r²SCAN gives LiY₂Ti₂O₅S₂ (Immm) an imaginary part of the interband dielectric function averaged over 800–2500 nm of 2.8, a ⟨σ_abs⟩/V over the 700–1350 nm band for a small sphere in H₂O of 7.8 μm² per μm³ and a ⟨σ_abs⟩/V over the 400–700 nm band for a small sphere in H₂O of 1.2 μm² per μm³.

the Wannier-Mott model (on r2SCAN's masses and permittivity) gives Na₃(NH₂)₂Br (P1̄) a Wannier-Mott exciton binding energy of 0.593 eV and a Wannier exciton Bohr radius aX of 4.6 Å.

HSE06+D3 gives In₃AsSe₂S (R3m) a calculated smallest direct band-gap energy Eg,dir of 1.09 eV, a theoretical density of 5.63 g/cm³ and an energy relative to the most stable decomposition products of 25 meV/atom.

GGA-PBEsol predicts that MgHgCd (P4mm) (wavelength: 300, thickness: 10) has a b* value of 0.00, a C* of 1, a total solar absorptance of a smooth, flat surface of 13 %, a visible light transmittance of a film 10 nm thick of 18 %, a width of the photon-energy range with indefinite permittivity of 0.00 eV and an absolute reflectance anisotropy between polarizations at 300 nm of 7 points.

r²SCAN gives LiAsTe₂ (Cc) a volume of 27.9 Å3/atom.

HSE06 predicts that KBaBi (Pnma) has a calculated band gap of 0.83 eV.

r²SCAN predicts that Ru₃Al₂ (I4/mmm) (remark: the magnetic order is undecided) has a largest site-resolved magnetic moment of 0.28 μB, a spontaneous magnetization of 0.00 T, a magnitude of the spin polarisation of the Fermi-level density of states of 0.0 % and an energy gain of the FM state over the most stable alternative spin configuration of -2 meV per magnetic atom.

GGA-PBE gives CaGaGeH (P3m1) a volume of 17.9 Å3/atom. In experiments on it, the volume is 17.90 Å³/atom (diffraction).

r2SCAN+rVV10 predicts that BiMgI₂ (R3̄m) has a formation energy per atom of -0.88 eV/atom.

r²SCAN gives Li2MgHg (F-43m) a formation energy per atom of -0.29 eV/atom.

r²SCAN predicts that ZrOsAs (P-62m) has a theoretical density of 11.93 g/cm³, an energy relative to the most stable decomposition products of 171 meV/atom, an energy of cohesion of 6.28 eV/atom and an electronic DOS g(EF) of 0.70 per eV per atom.

GGA-PBEsol gives La₅Ru₂Bi (I4/mcm) a magnetic moment per atom of 0.00 μB/atom.

r²SCAN predicts that MgTaNbO₆ (P2₁/c) has a magnetic moment per atom of 0.00 μB/atom.

r²SCAN gives ReB2-type RuB₂ a volume of 8.9 Å3/atom. In the lab, RuB2 (Pmmn) shows a volume of 8.97 Å³/atom (diffraction).

r2SCAN+rVV10 predicts that HeHg₂SbF₆ (P1̄) has a volume of 16.4 Å3/atom.

HSE06 predicts that BeICl (P4₂/nmc) has a calculated smallest direct band-gap energy Eg,dir of 4.23 eV.